DFT results

## rhombohedral Ge2HfN4 (space group R3m)
GGA-PBE results
cell volume per atom: 11.6 A^3/atom

## hcp Fe (space group P63/mmc)
CHGNet 0.3.0 (machine-learned potential) results
cell volume per atom: 10.2 A^3/atom
lab value: Fe (Im-3m): volume 11.78 Å³/atom (298 K, diffraction)

## ZrGeO4 (space group I-4m2)
DFT-LDA results
cell volume per atom: 12.2 A^3/atom
lab value: ZrGeO4 (I41/a): volume 10.41 Å³/atom (diffraction)

## trigonal Pd3Au2CuSn6 (space group P-3m1)
revPBE results
cell volume per atom: 22.1 A^3/atom